Simulation summary

crystal & symmetry & system & method & remark & result & experimental value \\
\hline
Li₂SnN₂ (101̄1) & P3̄m1, #164 & film thickness 7.5 Å & HSE06@PBE & - & electron affinity χ 1.93 eV & - \\
ThSi2-type BaGe₂ (1 1 0) & I4₁/amd, #141 & film thickness 5.0 Å & PBE & - & work function φ 2.33 eV & - \\
ZnN₄H₈Br₂ & C2/m, #12 & neutral antisite nitrogen on the bromine sublattice (N_Br), relative to the pure elements, supercell of 30 atoms & rSCAN & doubtful: it includes the strain energy of another functional's geometry & defect formation enthalpy ΔHf 5.86 eV & - \\
CdZnO₂ & Pmn2₁, #31 & neutral missing zinc atom (v_Zn), cell size N_atoms = 32 & HSE06 & - & theoretical widest gap in the density of states around EF 1.167 eV; theoretical energy gap between occupied and unoccupied states 0.108 eV; net μ_spin per cell 2 Bohr magnetons; largest on-site spin moment 0.505 Bohr magnetons & - \\
YSc7N8 & R-3m & - & MACE-MPA-0 (machine-learned potential) & - & arithmetic mean of the Voigt and Reuss shear moduli 154.0 GPa; modulus of elasticity (Hill average) 360.4 GPa; c11 388.2 GPa; c12 80.58 GPa; c13 72.50 GPa; c33 411.3 GPa & - \\
MgZnHf₂O₆ & R3, #146 & - & PBEsol & - & ΔEf -2.92 eV atom⁻¹ & - \\
3R-WS2 & R3m & sheet, 4 layers & PBE+D3(BJ) & doubtful & valence band maximum below the vacuum level 4.93 eV & WS2 (R3m): ionisation energy 5.74 eV (film, 1 layer) \\
Pb₂ZrHfO₆ & I4/m, #87 & - & PBE & - & theoretical Eg 2.10 eV & - \\